First-principles data

We ran rev-vdW-DF2 on MoSnO₅ (space group P2₁/m, #11) and found that its calculated band-gap energy is 2.33 eV.

When potassium bismuth sulfide (space group R-3m, #166) is calculated with HSE06@PBE, the calculated direct band gap is 2.445 eV. Measurements on KBiS2 (alloy, Fm-3m) find a band gap of 1.23 eV (diffuse reflectance).

When the (001) surface of rock-salt HfN (space group Fm-3m) (13.6 Å film) is calculated with r2SCAN+D3(BJ)-ATM, the calculated band-gap energy is 0.00 eV. When bulk HfN (Fm-3m) is measured, the band gap is 0 eV (a metal, no gap).

We ran SevenNet-l3i5 (machine-learned potential) on a neutral oxygen interstitial defect in ScGa₅N₆ (space group R3, #146) (24-atom supercell, elemental reference states) and found that its E_f is 0.91 eV.